compound  symmetry  case  method  remark  result  experiment
Cd6S5Se  P3m1  As substituting for Se, 1 in 4  r2SCAN  -  lattice constant a 4.178 Å; lattice constant c 20.58 Å; avg. dopant–NN distance (4 neighbors) 2.597 Å; lattice volume change on a per-atom basis -0.091 %  -
hexagonal WTaTe4  P-6m2, hexagonal  neutral V_W, 24 atoms per supercell  WC  -  density of states within about 0.4 eV of the Fermi energy 0.691 states/eV per atom  -
tetragonal CsO2(001) surface  -  14.3 Å thick film  r2SCAN  -  electron work function 4.3 eV  -
marcasite-type RuAs2(100) surface  -  13.6 Å thick film  PBEsol  -  mean NN distance 2.404 Å; film thickness (nucleus to nucleus) 12.72 Å; shortest interatomic distance 2.356 Å  -
YAl3O6  R3  -  r²SCAN+rVV10  -  mean atomic volume 10 Å³ per atom  -
Zn5Se4Te  R3m  (11-20) surface, 6.0 Å film  LDA  -  mean NN distance 2.392 Å; film thickness (nucleus to nucleus) 4.707 Å; shortest interatomic distance 2.353 Å  -
CuPt-ordered Ga2AsSb  R3m  (11-20) surface, 8.5 Å film  PBE  -  conduction band minimum below the vacuum level 4.0 eV  -
tetragonal CoFe4(001) surface  I4/mmm, tetragonal  14.3 Å thick film  AM05  -  net magnetization 2.5 μB per atom  -
δ′-Al3Li(111) surface  Pm-3m, cubic  14.0 Å thick film  PBE  -  mean NN distance 2.815 Å; film thickness (nucleus to nucleus) 11.99 Å; shortest interatomic distance 2.801 Å  -
bcc Ni  -  -  WC  -  largest local magnetic moment (spin contribution) 0.565 μ_B  Ni (Fm-3m): ordered moment = 0.62 μB (for Ni, neutron scattering)
ZrHfO4  I-4m2  Al substituting for Hf, 1 in 5  PBE  -  net spin magnetic moment per cell 1 μ_B; largest local magnetic moment (spin contribution) 0.176 μ_B  -
AlSb(110) surface  -  8.7 Å thick film  PBE  -  conduction band minimum below the vacuum level 3.9 eV  electron affinity = 3.65 eV (single crystal, (110) face, photoelectric threshold minus gap)
MnP-type PdSi  -  -  PBEsol  -  density of states within about 0.2 eV of the Fermi energy 0.253 states/eV per atom  -
SnS2  Fd-3m  (001) surface, 7.8 Å film  HSE06@PBE  -  E_vac − E_VBM 6.6 eV  SnS2 (2H polytype, hexagonal layered, P-3m1): ionisation energy = 6.44 eV (single crystal, (001) face, 300 K, XPS valence band and secondary electron cut-off)
AlOCl  Pmmn  sheet, 3 layers  LDA  -  E_vac − E_VBM 7.9 eV  -
VNbO4  P21/c  neutral Nb vacancy, 36-atom cell, from the pure elements  WC  doubtful: it includes the strain energy of another functional's geometry  formation energy 4.5 eV  -
orthorhombic In2ClBr  Amm2, orthorhombic  2D sheet, number of layers: 3  HSE06@PBE  doubtful  E_vac − E_VBM 4.8 eV  -
trigonal NiCoSbI  P3m1, trigonal  -  PBEsol  -  mean atomic volume 18 Å³ per atom  -
orthorhombic WTa  Cmmm, orthorhombic  -  PBE  -  density of states within about 0.2 eV of the Fermi energy 0.756 states/eV per atom; mean Fermi speed 6.274 10⁵ m/s  -
hexagonal VHfN2  P-6m2, hexagonal  neutral Hf_i, 32 atoms per supercell  r2SCAN  doubtful: a missing or small moment may come from starting with too little spin, or none  density of states within about 0.4 eV of the Fermi energy 0.584 states/eV per atom  -
monoclinic SiO2(010) surface  Cc, monoclinic  4.4 Å thick film  PBE+D3  doubtful: it includes the strain energy of another functional's geometry  surface energy γ 0.7 J m-2  SiO2 (amorphous): mean surface energy = 0.26 J/m² (296 K, total surface energy, anhydrous, heat of solution)
chalcopyrite InLiTe2(110) surface  -  6.9 Å thick film  HSE06@PBE  -  E_vac − E_VBM 6.0 eV  -
Ge3Si3N8  Pm  -  PBEsol  doubtful: it includes the strain energy of another functional's geometry  formation enthalpy -0.6 eV atom⁻¹  -
L12 AgCu3  Pm-3m, cubic  -  PET-MAD-S 1.6 (machine-learned potential)  -  arithmetic mean of the Voigt and Reuss shear moduli 45.09 GPa; Hill Young's modulus EH 120.4 GPa; mixing energy relative to Ag and Cu in the Fm-3m structure 93.93 meV per atom; Poisson's ratio (Voigt–Reuss–Hill average) 0.335; longitudinal acoustic velocity (polycrystalline average) 4.366 km/s; speed of sound (shear waves, polycrystal) 2.173 km/s  -
Sn3Ge5  Amm2  neutral Cu interstitial, 32-atom cell, Ge-rich  PBE  -  formation energy 1.2 eV  -
orthorhombic GaLiS2(010) surface  Pna2_1, orthorhombic  7.9 Å thick film  PBE0@PBE  -  E_vac − E_VBM 7.5 eV  -
PdIr  R-3m  (10-11) surface, 9.4 Å film  PET-OMAD-S (machine-learned potential)  -  surface energy γ 2.2 J m-2  -
hexagonal SnMn6YGe5  P-6m2, hexagonal  -  PBEsol  doubtful: it includes the strain energy of another functional's geometry  formation enthalpy -0.3 eV atom⁻¹  -
orthorhombic MoW2Si6  Fmmm, orthorhombic  -  LDA  doubtful  density of states within about 0.2 eV of the Fermi energy 0.087 states/eV per atom  -
orthorhombic TiZrSi2  Pmc2_1, orthorhombic  neutral V_Zr, 32 atoms per supercell  PBEsol  -  density of states within about 0.4 eV of the Fermi energy 0.464 states/eV per atom  -
monoclinic Al4LiNa3O8  C2, monoclinic  neutral V_Na (site 2 of 2), 32-atom supercell, referenced to the pure elements  PBE+D4  doubtful: it includes the strain energy of another functional's geometry  formation energy 4.2 eV  -
half-Heusler BiNiY  F-43m, cubic  neutral Bi_Y, 24-atom supercell, referenced to the pure elements  PBEsol  -  formation energy 2.9 eV  -